[DFT-PBEsol] scotlandite (lead sulfite): cell volume per atom = 14.5 A^3/atom; vs experimental value: volume 14.77 Å³/atom (diffraction)